First-principles data

Formula; Symmetry; System; Method; Remark; Result; measured
ordered Cd0.5Hg0.5Te; P3m1; +0.5% (0001) biaxial strain; HSE06; -; theoretical energy gap 0.3 eV; -
TaTiSi4; P2_1/m; (001)-plane biaxial strain: +1%, cell clamped out of plane; LDA; -; "nearest-neighbor distance averaged over all atoms 2.500 Å; minimum first-shell distance around Ta 2.615 Å; maximum first-shell bond length around tantalum 2.833 Å"; -
Na2FeO4; Cmcm; -2.4% biaxial strain in the (001) plane; PBEsol; -; maximum atom-resolved spin moment 1.256 μ_B; -
LaPt2GeSi; Pmm2; +1.5% biaxial strain in the (100) plane; PBEsol; -; "maximum first-shell bond length around silicon 2.514 Å; strain perpendicular to the (100) plane -1.388 %"; -
InCoNi; P6_3/mmc; -; PBEsol; -; magnetization M 0.3 μ_B/atom; -
PbTiLa; P6_3/mmc; -; PBEsol; -; formation energy from the elements -0.2 eV per atom; -
TiZrHf2O8; C222; (001)-plane biaxial strain: +3.6%, cell clamped out of plane; PBEsol; -; "E_strain 38.91 meV/atom; average in-plane stress (tensile positive) 12.36 GPa"; -
Ta2W3CN4; P-6m2; +2% biaxial strain in the (11-20) plane; r2SCAN; -; "near-Fermi-level density of states (DOS, window half-width ≈ 0.2 eV) 0.362 states/eV per atom; average in-plane stress (tensile positive) 14.81 GPa"; -
cesium aluminate (CsAlO2); Fd-3m; -; PBE; -; "crystal density 4.603 g/cm3; nearest-neighbor distance averaged over all atoms 2.185 Å; lattice parameter a 8.212 Å; average distance from the Cs site to its 20 nearest neighbors 3.465 Å"; a = 8.098 Å (diffraction)
ordered W0.5Mo0.5N; P-6m2; +1% (0001) biaxial strain; PET-MAD-S 1.6 (machine-learned potential); -; lowest optical-branch frequency at the BZ center (negative for an imaginary mode) 87.84 cm-1; -
Sn2Pb3Si3; Pm; -0.8% biaxial strain in the (001) plane; SCAN; -; near-Fermi-level density of states (DOS, window half-width ≈ 0.2 eV) 0.391 states/eV per atom; -
ordered PbSe0.5Te0.5; P3m1; -; PBE0; -; theoretical smallest valence-to-conduction band gap at the same k-point 2.156 eV; PbSe0.5Te0.5 (alloy, Fm-3m): band gap = 0.3 eV (300 K, optical gap)
Al2SSe2; P3m1; at 3 GPa; PBE+D3(BJ); -; theoretical energy gap 0.3 eV; -
AlFe2W; Fm-3m; constrained to the NbFe2Al lattice; AM05; -; theoretical energy gap 0.0 eV; -
Ga3AlN2P2; P3m1; +2.4% (0001) biaxial strain; PBEsol; -; strain perpendicular to the (0001) plane -1.157 %; -
BiPtDy; F-43m; -; RPBE+U; -; magnetization M 1.6 μ_B/atom; -
PtIn6Ge2O9; Fm-3m; (001)-plane biaxial strain: +1.5%, cell clamped out of plane; PBE; -; "E_strain 4.444 meV/atom; average in-plane stress (tensile positive) 3.566 GPa"; -
Sb8Te9; R-3m; uniaxial strain ε = +2% along [11-20]; PBE+D3(BJ); -; "lattice parameter c 99.59 Å; crystal density 6.585 g/cm3; nearest-neighbor distance averaged over all atoms 3.018 Å; minimum first-shell distance around Te 2.998 Å; maximum first-shell bond length around tellurium 3.167 Å; mean ε_trans -0.699 %"; unstrained Sb8Te9 (R-3m): a = 4.274, c = 102.69 Å (293 K, diffraction)
NbBiC2; P6_3mc; at 2 GPa; r2SCAN+D3(BJ)-ATM; -; average volume per atom 18 Å3/atom; -
rock-salt LuS; Fm-3m; -; LDA; -; "near-Fermi-level density of states (DOS, window half-width ≈ 0.2 eV) 0.402 states/eV per atom; average v_F 9.820 10⁵ m/s"; -
Cd3F2Br2Cl2; Fmmm; uniaxial strain ε = +1% along [010]; PBEsol; -; "lowest optical-branch frequency at the BZ center (negative for an imaginary mode) -26.38 cm-1; mean electronic dielectric constant ε_∞ 3.145"; -
MnRhAuSn; F-43m; at 15 GPa; PBEsol; -; "lattice parameter a 6.209 Å; crystal density 13.14 g/cm3; nearest-neighbor distance averaged over all atoms 2.688 Å; average distance from the Au site to its 8 nearest neighbors 2.688 Å"; -
Mg3Si2GeAs6; P31m; -; MACE-MPA-0 (machine-learned potential); -; bulk modulus 43 GPa; -
wurtzite copper(I) iodide; -; uniaxial strain ε = +2% along [0001]; GFN1-xTB (tight binding); -; "E_strain 2.495 meV/atom; uniaxial normal stress (compression negative) 1.356 GPa"; -
Al4TeSeS2; P3m1; -; LDA; -; lowest optical-branch frequency at the BZ center (negative for an imaginary mode) 24.30 cm-1; -
Zn2MgO3; Cc; uniaxial strain ε = -4.5% along [001]; PBEsol; -; "maximum first-shell bond length around zinc 1.994 Å; mean ε_trans 1.561 %"; -
ordered CdSe0.4Te0.6; R3m; -; PET-OMat-S (machine-learned potential); -; formation energy from the elements -0.5 eV per atom; -
Al4As3Sb; P3m1; -; PBEsol; -; formation energy from the elements -0.3 eV per atom; -
Nb8C3N5; Amm2; uniaxial strain ε = +2.25% along [010]; PBEsol; -; "near-Fermi-level density of states (DOS, window half-width ≈ 0.4 eV) 0.430 states/eV per atom; E_strain 12.43 meV/atom; uniaxial normal stress (compression negative) 16.31 GPa"; -
MoSe2; -; sheet, +2.4% uniaxial strain in its plane, at right angles to a shortest lattice vector; Stillinger-Weber (force field); without LO-TO splitting; highest Γ-point phonon frequency 404 cm-1; -
bismuth-I; -; -0.5% (0001) biaxial strain; vdW-DF; without LO-TO splitting; highest Γ-point phonon frequency 113 cm-1; unstrained Bi (rhombohedral, R-3m): highest zone-centre phonon = 90 cm⁻¹ (single crystal, 300 K, Raman scattering)
InAlO3; R3c; -; AM05; -; theoretical smallest valence-to-conduction band gap at the same k-point 2.467 eV; -